The (110) facet of C₄N₄PtRb₂ (space group Imma) was studied in r2SCAN, where its γ_surf equals 0.24 J m⁻².
Cu2GeSeS2 (space group Imm2) was studied in r2SCAN+rVV10, where its density equals 4.97 g/cm3, its energy relative to competing phases equals 2 meV per atom, its cohesion energy equals 3.91 eV/atom and its DOS(E_F) equals 0.01 per eV per atom.
ordered GeTe₀.₅S₀.₅ (space group P2₁/m) was studied in r2SCAN+rVV10, where its ΔH_f equals -0.10 eV/atom.
Within r2SCAN, CaCuGe (space group P-6m2) is found to have a calculated E_gap of 0.00 eV.
Pb7SnTe8 (space group Fm-3m) was studied in r2SCAN+rVV10, where its elongation of the Wulff shape equals 1, its equilibrium crystal shape (ECS) flatness equals 1, its dominant facet family's share of the equilibrium crystal shape (ECS) area equals 49 %, its mean surface energy of the equilibrium morphology equals 0.38 J m⁻², its E_form (5 nm NP) equals -0.356 eV/atom and its particle sphericity from the Wulff construction equals 0.928.
Within HSE06, Ca3TeO6 (space group P21/c) is found to have a ΔH_f of -2.43 eV/atom.
Within r2SCANh, LuO₄W (space group P2/c) is found to have a calculated E_g^dir of 1.43 eV, a calculated band gap with SOC of 1.28 eV, a density of 10.01 g/cm3 and an energy relative to competing phases of 55 meV per atom.
Within HSE06, Pr3TaO4Cl6 (space group P63/m) (remark: 4f levels left out) is found to have a calculated E_gap of 5.15 eV.
Within r2SCAN, interstitial S in Nb3Al2C (space group P4132) (remark: with one C atom pushed out of its site) is found to have a S binding energy (one added atom) of -3.18 eV and an effective volume of one added sulfur atom of 18.1 Å3.
BiPr (space group Fm3̄m) was studied in r2SCAN, where its incompressibility equals 54 GPa.
Within r2SCAN, the (001) surface of ZrTiCu (space group I4mm) is found to have a γ_surf of 1.77 J m⁻².
The (321) facet of B2 InLa was studied in r2SCAN, where its vacuum work function equals 3.08 eV.
Within HSE06, Cs₂I₈Sn₃ (space group C2/m) is found to have a ΔH_f of -0.90 eV/atom.
The (112) facet of Al₂GeZr (space group I4/mmm) was studied in PBEsol, where its γ_surf equals 1.21 J m⁻².
Within r2SCAN, Gd₃Te₄ (space group C2/m) is found to have an incompressibility of 36 GPa.
Within r2SCAN+rVV10, the (110) facet of pyrochlore Hg₂O₇Ru₂ is found to have a γ_surf of 1.27 J m⁻².
The (001) facet of Ag₅Na₂Zn₅ (space group Pmmm) was studied in r2SCAN (remark: on the NaZn side of (001), next to Na and Zn), where its activation barrier E_a for NH₃(ads) dissociation calculated with the r2SCAN functional equals 1.16 eV, its r2SCAN E_act for surface dissociation of NH₃ (gas-phase initial state) equals 0.66 eV and its transition-state energy E_TS for dissociative adsorption of NH₃ (r²SCAN) equals 0.661 eV.
Cu4Al4MoO4(SO4)7 (space group Cm) was studied in r2SCAN, where its electronic contribution to the dielectric constant from r2SCAN equals 2.74.
GeSe₂Sr (space group Pmc2₁) was studied in r2SCAN, where its shear modulus equals 25 GPa and its E equals 63 GPa.
Within r2SCAN, BaCu₂Ga₂ (space group C2/m) is found to have a volume per atom of 22.4 Å^3/atom.
Within r2SCAN+rVV10, Bi₃O₂S₃ (space group Cmce) is found to have a volume per atom of 20.3 Å^3/atom. As measured, Bi3O2S3 (I4/mmm) has a volume of 20.31 Å³/atom (diffraction).
The (022̄1) facet of Al₃Ca₂Si (space group R3̄m) was studied in r2SCAN, where its vacuum work function equals 3.52 eV.
Within r2SCAN, wurtzite-stannite CdGeLi₂S₄ is found to have a density of 3.18 g/cm3, an energy relative to competing phases of -10 meV per atom and a cohesion energy of 3.49 eV/atom.
Within r2SCAN, mertieite (Pd₈Sb₃) is found to have a mean E_vac for a set of vacancies of 0.80 eV.